Q: What does DFT (PBEsol) give for orthorhombic ordered GaTe₀.₇₅S₀.₂₅ (Cmmm) (remark: doubtful: it includes the strain energy of another functional's geometry)?
A: The E_form is -0.2 eV per atom.

Task: estimate the DFT (PBEsol) result for hexagonal MgTe (P6₃mc) (+3% [112̄0] uniaxial strain, lateral dimensions fixed).
Answer: ε(0) 8
Experimentally, unstrained MgTe (β, wurtzite, P63mc) has a static permittivity of 6.1.

Q: What does rigid-ion Morse (force field) give for tetragonal Sr₂ZrSnO₆ (P4/m) ((110) plane strained biaxially by +1%)?
A: The E_strain is 3.131 meV per atom and the average in-plane stress (σxx + σyy)/2 (tensile > 0) is 3.560 GPa.

Task: estimate the HSE06 hybrid DFT result for a sheet of TiBr3 (+1.5% biaxial strain in its plane).
Answer: highest spin magnetic moment among all atomic sites 0.927 μ_B

Q: What does GLLB-SC give for an atomically thin sheet of SnS₂ (+1.6% uniaxial strain along the shortest lattice vector, other dimensions fixed)?
A: The calculated Eg is 2.7 eV.

Q: What does HSEsol give for NaMgSb (P4/nmm)?
A: The calculated direct gap Eg,dir is 1.715 eV.

Task: estimate the MACE-MPA-0 (machine-learned potential) result for La2Si3N4O3 (P-421m).
Answer: GH 81.32 GPa, aggregate Young's modulus Y (VRH) 208.2 GPa, stiffness matrix element C11 285.3 GPa, stiffness matrix element C12 110.3 GPa, stiffness matrix element C13 100.5 GPa and stiffness matrix element C33 236.0 GPa

Q: What does r2SCAN meta-GGA give for tetragonal Tl₃GeF₇ (P4/mbm) ((001) plane strained biaxially by +1.6%)?
A: The lattice constant a is 8.076 Å, the c lattice constant is 5.845 Å, the calculated density is 7.132 g/cm3, the mean distance to the closest neighbouring atom is 2.179 Å, the minimum first-shell distance around Ge is 1.809 Å and the longest center-to-vertex distance in the Ge coordination polyhedron is 1.814 Å.

Task: estimate the DFT (PBE) result for monoclinic Li₄H₃O₃Cl (P2₁/m).
Answer: ε(0) 5

Task: estimate the DFT (PBEsol) result for trigonal WSSe (P3̄m1) ((0001) plane strained biaxially by -2%).
Answer: calculated direct gap Eg,dir 1.355 eV
In experiments on WSSe (alloy, P63/mmc), the optical gap is 1.77 eV (1 layer, micro-photoluminescence peak).

Task: estimate the r2SCAN meta-GGA result for hexagonal ZrC (P6₃/mmc) (pressurized to 15 GPa).
Answer: lattice constant a 3.304 Å, c lattice constant 5.202 Å, calculated density 6.971 g/cm3, mean distance to the closest neighbouring atom 2.309 Å, minimum first-shell distance around Zr 2.309 Å and longest center-to-vertex distance in the Zr coordination polyhedron 2.309 Å
Experimentally, ZrC (fcc, Fm-3m) at ambient pressure has a density of 6.56 g/cm³.

Q: What does PBE+D3 give for 6H-SiC (P6₃mc)?
A: The calculated direct gap Eg,dir is 3.185 eV.
When SiC (3C, F-43m) is measured, the smallest direct gap is 6.0 eV (298 K).